PBEsol run on SrCd₂N₂ in P3̄m1 finished: Voigt–Reuss–Hill shear modulus = 54.22 GPa, VRH Young's modulus = 137.5 GPa, C11 = 177.3 GPa, C12 = 59.13 GPa, C13 = 69.75 GPa, C33 = 138.6 GPa
HSE06+D3(BJ) run on CuSeO₃ in P1̄, 4 GPa (remark: not the ground state) finished: volume per atom = 12.1 Å3/atom [experimental value: CuSeO3 (P21/c) at ambient pressure: volume = 13.36 Å³/atom (diffraction)]
RS-DDH run on Al₃AsSb₂ in I4̄m2, +1.5% axial strain in the [001] direction finished: calculated bandgap energy = 1.42 eV
PBEsol run on Cu2Al2SeS3 in C2, -1% uniaxial strain along [010] (remark: without LO-TO splitting) finished: highest phonon wavenumber at q = 0 (without LO–TO splitting) = 432 1/cm
MACE-MPA-0 (machine-learned potential) run on Mg₄P₆Sb₁₂S in I4̄3m (remark: without LO-TO splitting) finished: highest phonon wavenumber at q = 0 (without LO–TO splitting) = 359 1/cm
r²SCAN run on ordered GaP₀.₆Sb₀.₄ in I4̄m2 finished: volume per atom = 23.4 Å3/atom
EAM (force field) run on Pt₄AgTi₄Cu in Pmm2 finished: bulk modulus K = 148 GPa
PBEsol run on CaLa₂TiO₆ in R3 finished: bulk modulus K = 111 GPa
PBEsol run on Al2Si in P4/nmm finished: min. optical phonon freq. at Γ (imag. as negative) = 86.96 1/cm
LDA run on CaSn3Te4 in Pm-3m finished: Voigt–Reuss–Hill shear modulus = 27.21 GPa, VRH Young's modulus = 69.19 GPa, highest zone-center phonon frequency of the computed cell = 176.3 1/cm, Poisson's ratio νH in the Hill approximation = 0.271, polycrystalline longitudinal sound velocity = 3.745 km s⁻¹, transverse wave speed cT in a polycrystalline solid = 2.098 km s⁻¹
r²SCAN run on AlBAs₂ in P4̄m2, under biaxial strain of +0.75% in the (001) plane finished: energy difference ΔE with respect to the unstrained lattice = 1.155 meV/atom, ⟨σ∥⟩ (tension positive) = 1.348 GPa
LDA run on ordered ScZn₀.₇₅Mg₀.₂₅ in R3̄m (remark: doubtful: it includes the strain energy of another functional's geometry) finished: ΔHf = -0.29 eV per atom
SCAN run on NbW₃Si₈ in Pmmm finished: ΔHf = -0.31 eV per atom
r²SCAN run on Ba3PtAu2As3 in R32 finished: cell parameter a = 7.734 Å, cell length c = 14.15 Å, density = 8.332 g/cm³, average nearest-neighbor distance = 2.843 Å
PBEsol run on ordered In₀.₄Ga₀.₆P in I4̄m2 finished: volume per atom = 22.1 Å3/atom
HSE06 run on ordered Cd₀.₂₅Zn₀.₇₅S in R3m, 1.5 GPa finished: calculated bandgap energy = 2.75 eV [experimental value: Cd0.25Zn0.75S (alloy, P63mc): band gap = 3.2 eV (film, optical absorption)]